Simulation summary

compound, symmetry, functional, cell volume per atom [A^3/atom], experimental value
cubic Os₃Rh, "Pm3̄m, cubic", GGA-PBE, 14, -
Au6IBr3, Cmcm, r²SCAN, 29, -
K2PdBr4, P4/mmm, r²SCAN, 34, volume = 33.79 Å³/atom (diffraction)
Cs3As, I4/mcm, r2SCAN+rVV10, 70, "Cs3As (P63cm): volume = 46.77 Å³/atom (293 K, diffraction)"
KCu3S2, C2/m, r²SCAN, 18, volume = 18.23 Å³/atom (diffraction)
trigonal Ag₄PbSnTe₄, "P3̄m1, trigonal", HSEsol, 27, -
orthorhombic BaYCuSe₃, "Cmcm, orthorhombic", r²SCAN, 26, -
tetragonal YMgPdGe₂, "I4̄m2, tetragonal", r²SCAN, 19, -
tetragonal LiYO2, I41/amd, r2SCAN+U, 13, LiYO2 (P21/c): volume = 12.87 Å³/atom (diffraction)
VBrF, R-3m, r2SCAN+rVV10, 18, -
monoclinic Ir₂SiS₃, "P2₁, monoclinic", r²SCAN, 15, -
Ag2Te, Im-3m, GGA-PBE, 92, Ag2Te (P21/c): volume = 22.61 Å³/atom (diffraction)